tetragonal manganese dioxide (space group P4<sub>2</sub>nm), P = 12 GPa by HSE => calculated E<sub>g</sub> 2.47 eV; vs observed: MnO2 (P42/mnm) at ambient pressure: band gap = 0.26 eV (powder)
orthorhombic InGaNAs (space group Pmm2) by HSEsol => calculated E<sub>g</sub> 0.00 eV
WMoSe3Te (space group P3m1) by PBE+D3(BJ) => calculated E<sub>g</sub> 0.64 eV
rhombohedral Ag<sub>3</sub>SCl (space group R3) by GGA-PBEsol => calculated E<sub>g</sub> 0.65 eV
tetragonal PZT 50/50 (space group P4/mmm), P = 2.5 GPa by GGA-PBE => calculated E<sub>g</sub> 2.27 eV
WNbTe4, nanosheet, +2% in-plane biaxial strain by GGA-PBEsol => calculated E<sub>g</sub> 0.00 eV
tetragonal ZnPbS<sub>2</sub> (space group P4/mmm) by WC => calculated E<sub>g</sub> 0.00 eV
tetragonal TlS (space group I4/mcm) by WC => calculated E<sub>g</sub> 0.51 eV; vs observed: band gap = 0.94 eV (thermal gap from electrical transport)
rhombohedral LuAl<sub>3</sub>O<sub>6</sub> (space group R3) by GGA-PBE => calculated E<sub>g</sub> 5.12 eV
rhombohedral magnesium peroxide (space group R-3m) by HSE06@PBE => calculated E<sub>g</sub> 4.55 eV; vs observed: MgO2 (Pa-3): optical gap = 4.41 eV (nanostructure, UV-Vis absorption)
SiGe3 (space group P-4m2) by GGA-PBE => calculated E<sub>g</sub> 0.15 eV
tetragonal Sn<sub>2</sub>ZrTiO<sub>6</sub> (space group P4/mmm), P = 12 GPa by HSE => calculated E<sub>g</sub> 2.08 eV
hexagonal BaSnGe<sub>3</sub>O<sub>9</sub> (space group P-6c2), P = 16 GPa by SCAN => calculated E<sub>g</sub> 4.14 eV
InGaS2, sheet by GGA-PBE => calculated E<sub>g</sub> 1.88 eV
monoclinic GeSiN<sub>2</sub>O (space group Cc), P = 4 GPa by PBE0 => calculated E<sub>g</sub> 6.06 eV
HfTi2SiO8 (space group Pmmm), at 7.5 GPa by GGA-PBE => calculated E<sub>g</sub> 1.26 eV